Computed values

At the PET-OMat-S+D3(BJ) (machine-learned potential) level, tetragonal ordered Cs0.5Rb0.5PbI3 (P4/mmm) shows a V/N of 50 Å3/atom.

According to MACE-MPA-0+D3(BJ) (machine-learned potential), Sc7AlN8 (Fmm2) has a bulk modulus of 171 GPa.

According to HSE03, a sheet of HfSeTe (+4.8% biaxial strain in its plane) has a computed min. direct gap of 1.408 eV.

At the SevenNet-0 (machine-learned potential) level, TaO2Cl (P4/mmm) shows a V/N of 19 Å3/atom.

At the PBE+D3(BJ) level, a sheet of ordered Cd0.5Hg0.5Br2 (remark: doubtful: it includes the strain energy of another functional's geometry) shows a formation enthalpy of -0.8 eV per atom.

At the DFT-PBEsol level, rhombohedral Mn3O6Te (R-3) ((11-20) plane strained biaxially by -1.5%) (remark: not the ground state) shows a computed band-gap energy of 0.0 eV. As measured, Mn3O6Te (R-3) has an optical gap of 2.6 eV (from a plot for an indirect gap, at room temperature, by diffuse reflectance, on a powder).

According to revTPSS, TaNb2B2 (P4/mbm) (+4.5% biaxial strain in the (001) plane) has a computed band-gap energy of 0.0 eV.

At the DFT-PBEsol level, MnFeCo3Ni3 (P4mm) shows a V/N of 11 Å3/atom.

At the DFT-PBE level, Li2TaNbS6 (R3) shows a hole effective mass (harmonic mean over directions) of 0.782 m₀.

At the RPBE level, trigonal Mn2NiO3 (manganese nickel oxide) (P-3m1) shows a largest atomic spin magnetic moment of 4.366 μ_B.

According to DFT-PBE, tetragonal O2PbSeZr (P4mm) (remark: doubtful) has a hole effective mass (harmonic mean over directions) of 0.633 m₀.

At the DFT-PBE level, cubic perovskite CsF3Sr shows an electron effective mass m* of 0.47 m₀.

According to vdW-DF-cx, tetragonal TlNiSb2 (thallium nickel antimonide) (P-4m2) has a V/N of 29 Å3/atom.

According to DFT-PBEsol, monoclinic GaAl2N3 (gallium aluminum nitride) (Cm) has a computed min. direct gap of 3.230 eV. When GaAl2N3 (alloy, P63mc) is measured, the band gap is 4.87 eV (film, optical transmittance and reflectance).

At the rigid-ion Morse (force field) level, Ba2ZrTiO6 (Amm2) (-0.5% uniaxial strain along [100]) (remark: doubtful) shows a ΔE vs. the undeformed cell of 0.272 meV per atom and a uniaxial stress σ (positive in tension) of -1.263 GPa.

According to optB88-vdW, hexagonal ordered W0.5Mo0.5S2 (P-6m2) has a bulk modulus of 58 GPa.

According to MACE-MPA-0 (machine-learned potential), LaAl2BiO6 (R32) (remark: without LO-TO splitting) has a highest Γ-point phonon frequency of 706 1/cm.

According to MACE-MPA-0+D3(BJ) (machine-learned potential), BaPbTiSnO6 (I-4) has a V/N of 13 Å3/atom.

According to rev-vdW-DF2, trigonal ordered Sn0.5Si1.5GeC (P3m1) has a density of electronic states g(E) within roughly 0.4 eV on either side of the Fermi level of 0.258 states/eV per atom.

At the WC level, monoclinic Ti5MoN6 (titanium molybdenum nitride) (C2/m) (uniaxially strained by -1.2% along [001]) shows a density of electronic states g(E) within roughly 0.4 eV on either side of the Fermi level of 0.442 states/eV per atom.

According to PET-OMat-S (machine-learned potential), HfGe4SiN8 (C2/m) (-1.5% uniaxial strain along [001]) has a V/N of 10 Å3/atom.

At the r2SCAN+rVV10 level, trigonal ordered Cd0.5Hg0.5S0.5Te0.5 (P3m1) ((0001) plane strained biaxially by +2%) shows a V/N of 31 Å3/atom.

At the SevenNet-0 (machine-learned potential) level, rhombohedral ordered Ge0.125Si0.875C (R3m) shows a lowest zone-center optical phonon frequency (negative if imaginary) of 80.44 1/cm.

At the DFT-HSE06 level, trigonal Ga5AlN6 (gallium aluminum nitride) (P3m1) shows a computed band-gap energy of 3.5 eV.

At the r2SCAN+D4 level, rhombohedral ordered Cd0.2Zn0.8S0.6Se0.4 (R3m) shows a formation enthalpy of -0.9 eV per atom.

According to DFT (LDA), trigonal YVSe4 (yttrium vanadium selenide) (P3m1) (remark: doubtful: it includes the strain energy of another functional's geometry) has a formation enthalpy of -0.9 eV per atom.

According to DFT-PBEsol, cubic O2Zr (Fm-3m) (pressure: 6 GPa) has an orientationally averaged electronic relative permittivity ε_r,∞ of 5.847, a long-wavelength index of refraction (isotropic average) of 2.418 and a signed birefringence (n_ε − n_ω) of 0.000. Experimentally, O2Zr (baddeleyite, P21/c) at ambient pressure has a size of the birefringence of 0.07 (single crystal, at 589 nm). Experimentally, O2Zr (cubic, Fm-3m) at ambient pressure has an electronic permittivity of 4.8 and a refractive index of 2.17.

At the rigid-ion Morse (force field) level, trigonal O8Si3Ti (P3m1) ((10-10) biaxial strain, ε_∥ = +4.5%, ε_⊥ = 0) shows a ΔE vs. the undeformed cell of 58.09 meV per atom and a half-trace of the in-plane stress tensor (compression negative) of 10.24 GPa.

According to DFT-r2SCAN, cubic Pd3ZnO4 (palladium zinc oxide) (Pm-3n) has a formation enthalpy of -0.7 eV per atom.

At the PET-OMat-S (machine-learned potential) level, tetragonal TiNiSi2 (titanium nickel silicide) (P4/mmm) shows a formation enthalpy of -0.5 eV per atom.

According to GFN1-xTB (tight binding), rhombohedral B2NP (R3m) has a bulk modulus of 214 GPa.

At the MACE-MPA-0 (machine-learned potential) level, tetragonal Hf2ZrNbO8 (hafnium zirconium niobium oxide) (I-42m) shows a lowest zone-center optical phonon frequency (negative if imaginary) of 79.47 1/cm.